How well do first-principles methods describe Al4SiC4 (P63mc)?

Bulk modulus. Calculations give 153 GPa with GGA-PBE, 181 GPa with r2SCAN+rVV10, 166.4 GPa with SevenNet-l3i5 (machine-learned potential), 174.5 GPa with GGA-PBEsol, 175 GPa with the RPA on the bulk modulus (on r2SCAN's orbitals) and 180 GPa with r²SCAN. Experiment gives 182 GPa (powder, 295 K, energy-dispersive synchrotron X-ray diffraction to 6 GPa).

Lattice constant c. Calculations give 21.67 Å with HSE and 21.67 Å with r²SCAN. Experiment gives 21.708 Å (hexagonal, Al/Si disordered on 2a sites, 300 K, neutron powder diffraction) and 21.676 Å (hexagonal).

Direct gap. Calculations give 3.28 eV with QSGW with the vertex, 1.82 eV with DFT-LDA, 1.70 eV with GGA-PBEsol, 1.72 eV with WC, 2.66 eV with HSE, 7.58 eV with LC-ωPBE, 2.74 eV with r2SCANh, 3.40 eV with PBE0, 2.15 eV with r²SCAN, 1.67 eV with AM05, 2.44 eV with TASK, 1.77 eV with GGA-PBE, 2.92 eV with GW (G₀W₀@r2SCAN) and 3.01 eV with evGW0 from r2SCAN. Experiment gives 3.2 eV (smallest direct gap, hexagonal wurtzite-type Al4SiC4, phase modulated spectroscopic ellipsometry).